DFT results

In experiments on BaSnS2 (P21/c), the band gap is 2.4 eV (monoclinic). When BaSnS$_2$ (P2$_1$/c) is calculated with vdW-DF2 (remark: it relaxed far from the starting structure), the calculated smallest direct gap is 1.58 eV.
We ran DD-r2SCANH with spin-orbit coupling on In$_4$(P$_2$S$_6$)$_3$ (P2$_1$/c) (on the r2SCAN+rVV10 structure) and found that its calculated smallest direct gap is 3.09 eV.
When CsCdAuS$_2$ (Cmme) (on the r2SCAN+rVV10 structure) is calculated with DD-RSH-CAM with spin-orbit coupling, the calculated smallest direct gap is 3.91 eV.
When antifluorite K$_2$Se (on the r2SCAN+rVV10 structure) is calculated with HISS, the calculated smallest direct gap is 3.54 eV.
Measurements on BiSI (Pnma) find a smallest direct gap of 1.63 eV (room-temperature photoluminescence peak). When demicheleite-(I) (BiSI) is calculated with HSE06+D3, the calculated smallest direct gap is 2.45 eV.
When Cu2GeS3 (Cc) is measured, the band gap is 1.59 eV (exciton photoluminescence). When monoclinic Cu2GeS3 (Cc) is calculated with optB88-vdW, the calculated smallest direct gap is 0.13 eV.
When Mn2Al3Si3O11(OH)3 (P21/m) is calculated with HSE06+D3 (remark: D3 may have made this false), the calculated smallest direct gap is 5.21 eV.
We ran DFT-PBE on beta-SrCN$_2$ and found that its calculated smallest direct gap is 4.18 eV.
When Ni$_3$(BO$_3$)$_2$ kotoite is calculated with B3LYP, the calculated smallest direct gap is 4.72 eV.
When RbBa2P5O15 (Pc) is calculated with optB86b-vdW, the calculated smallest direct gap is 5.32 eV.
Experimentally, SrBi2Nb2O9 (Cmc21) has a band gap of 3.43 eV (powder, UV-visible absorption edge). When ferroelectric SrBi$_2$Nb$_2$O$_9$ is calculated with HSEsol, the calculated smallest direct gap is 3.56 eV.
As measured, BiTaO4 (P-1) has a band gap of 2.77 eV (powder, UV-visible diffuse reflectance). We ran r2SCANh on orthorhombic BiTaO$_4$ and found that its calculated smallest direct gap is 4.39 eV.